Calculated properties

[r²SCAN+rVV10] Cs2HgI4 (cesium mercury iodide) [P21/m, No. 11]: volume = 47.2 Å³/atom; vs experiment: Cs2HgI4 (P21): volume 50.80 Å³/atom (diffraction)
[DFT (r2SCAN)] Co5InSe8 (cobalt indium selenide) [C2/m, No. 12]: volume = 18.6 Å³/atom
[DFT (r2SCAN)] TiPdPt4 intermetallic [Cmmm, No. 65]: volume = 15.1 Å³/atom
[DFT (r2SCAN)] Sr2NpVO6 (strontium neptunium vanadium oxide) [P21/c, No. 14]: volume = 13.5 Å³/atom
[DFT (r2SCAN)] TiTa3In2C2 (titanium tantalum indium carbide) [P3m1, No. 156]: volume = 15.3 Å³/atom
[DFT (r2SCAN)] KGaGeO4 [P31c, No. 159]: volume = 15.8 Å³/atom
[r²SCAN+rVV10] EuCuCmTe3 [Cmcm, No. 63]: volume = 29.3 Å³/atom
[DFT (r2SCAN)] TiRhPdAu [Pmmm]: volume = 15.1 Å³/atom
[r²SCAN+rVV10] HfSnS4 (hafnium tin sulfide) [C2/m, No. 12]: volume = 23.0 Å³/atom
[DFT (r2SCAN)] Ni2CuAl intermetallic [I4/mmm, No. 139]: volume = 11.2 Å³/atom
[DFT (r2SCAN)] Ca2Cu3Al2 intermetallic [C2/m, No. 12]: volume = 19.6 Å³/atom
[r²SCAN+rVV10] C18H14BrN [P1, No. 1]: volume = 10.4 Å³/atom